{"compound": "2H-tungsten(IV) selenide", "space_group": "P63/mmc", "system": "+2.25% (0001) biaxial strain", "observed": "WSe2 (P63/mmc): smallest direct gap 1.69 eV (as the energy of the A exciton, extrapolated to 0 K, by reflectance contrast spectroscopy, on a flake 20 nm thick)", "method": "HSE06+D3(BJ)", "theoretical smallest direct gap [eV]": 1.643}
{"compound": "Zn4AsPN6", "space_group": "Cm", "system": "-1% (010) biaxial strain", "method": "HSE03", "theoretical smallest direct gap [eV]": 3.859}